Calculated properties

When rhombohedral Ir1 Rb1 S2 (R3m) is calculated with RPA@r2SCAN, the formation energy is -0.9 eV per atom. When hexagonal Cu1 Ni1 (P-6m2) (in the PdCu lattice) is calculated with DFT (PBEsol), the Drude plasma energy (along c) is 4.043 eV, the resistivity times mean free path, ρλ (mean over directions) is 8.592 10⁻¹⁶ Ω m², the resistivity times mean free path, ρλ (in the basal plane) is 7.425 10⁻¹⁶ Ω m² and the resistivity times mean free path, ρλ (along c) is 12.53 10⁻¹⁶ Ω m². When MnAlF5 (Immm) is calculated with r2SCAN+rVV10, the volume is 12 Å³ per atom. As measured, MnAlF5 (Cmcm) has a volume of 12.03 Å³/atom (diffraction). When trigonal C1 Si1 (P3m1) (biaxially strained by -1.5% in the (11-20) plane) is calculated with GFN1-xTB (tight binding) (remark: without LO-TO splitting), the highest zone-center phonon frequency is 796 cm⁻¹. Experimentally, unstrained C1 Si1 (3C (zinc blende), F-43m) has a highest zone-centre phonon of 797.5 cm⁻¹ (292 K, FTIR reflectance). We ran rev-vdW-DF2 on Bi2O3 (R3m) (remark: doubtful: two programs disagree under rev-vdW-DF2) and found that its theoretical band gap is 2.1 eV. In experiments on Bi2O3 (phase not stated), the band gap is 2.8 eV (n-type). We ran DFT (PBEsol) on monoclinic In1 Nb1 S4 (P2/c) (remark: doubtful: differences from other cells or methods may come from unequal k-meshes, smearings or other settings) and found that its highest zone-centre vibration of the computed cell is 381.5 cm⁻¹. When YAgTeSe (Cmm2) is calculated with CAM-B3LYP, the theoretical band gap is 4.0 eV. We ran DFT-LDA on NaCdPO4 (I-4) (+1.5% biaxial strain in the (100) plane) and found that its volume is 15 Å³ per atom. In the lab, unstrained NaCdPO4 (Pna21) shows a volume of 12.71 Å³/atom (diffraction). We ran GW (G₀W₀@PBEsol) on H4PF (P-43m) and found that its theoretical band gap is 7.3 eV. We ran DFT (PBEsol) on cubic P1 Pt1 Sc1 (F-43m) (remark: doubtful: the gap is so narrow that the bands may be inverted) and found that its mean electron effective mass is 0.06 electron masses. When hexagonal Cr1 Ge1 N2 (P63/mmc) is calculated with PET-OMat-S (machine-learned potential), the elastic constant C44 is 124.8 GPa, the Poisson's ratio (Hill average) is 0.214, the longitudinal speed of sound in a polycrystal is 7.505 km/s, the transverse speed of sound in a polycrystal is 4.527 km/s and the elastic Debye temperature is 684.1 K. When orthorhombic C2 Hf1 N2 Ti3 (Pmmm) is calculated with DFT (PBEsol), the formation energy is -1.4 eV per atom.